Computed values

With HSE06 hybrid DFT, we obtain for ZrGeTe₄ (Cmc2₁) a calculated band gap of 0.8 eV. Experiment gives it a band gap of 0.5 eV (photoresponse onset).
Calculations on Sr₃Hf₂O₇ (Pbcn) with HSE06 hybrid DFT yield a calculated band gap of 5.8 eV.
With r2SCAN meta-GGA, we obtain for TiTa₂Mo (Immm) a calculated band gap of 0.0 eV.
Calculations on Rb₃TaO₄ (Pnma) with HSE06 hybrid DFT yield a calculated band gap of 5.2 eV.
With HSE06 hybrid DFT, we obtain for CrVO4-type InVO₄ a calculated band gap of 4.8 eV.
With r²SCAN+rVV10, we obtain for SbPO₄ (P2₁/m) a calculated band gap of 4.6 eV.
With GW (G0W0 from HSE06), we obtain for PtSnTe (P213) (start: HSE06) a calculated band gap of 0.4 eV.
With HSE06 hybrid DFT, we obtain for MgZn₄Se₅ (I4̄) a calculated band gap of 2.6 eV.
Calculations on Bi₈In₄Nb₃TcO₂₈ (P1) with HSE06 hybrid DFT yield a calculated band gap of 2.2 eV.
Calculations on RuTlSn4 (Cmcm) with r²SCAN+rVV10 yield a calculated band gap of 0.0 eV.
Calculations on Cd₂OTe (I4̄2d) with HSE06 hybrid DFT yield a calculated band gap of 0.4 eV.
Calculations on Bi2Sb2S3 (R-3m) with r²SCAN+D4 (remark: without spin-orbit coupling) yield a calculated band gap of 0.0 eV.